DFT results

We ran rVV10 on WNbS2Te2 (P3m1, No. 156) and found that its V/N is 23.3 Å3/atom.
We ran PET-OMat-S (machine-learned potential) on Nb4Ni3P8 (P-4m2) and found that its V/N is 14.1 Å3/atom.
When the Hf-Ni-Pb compound HfNiPb (F-43m, No. 216) is calculated with PBEsol, the V/N is 19.1 Å3/atom.
Measurements on Bi2Se3 (R-3m) find a volume of 28.38 Å³/atom (diffraction). When rhombohedral Bi2Se3 is calculated with LDA, the V/N is 27.0 Å3/atom.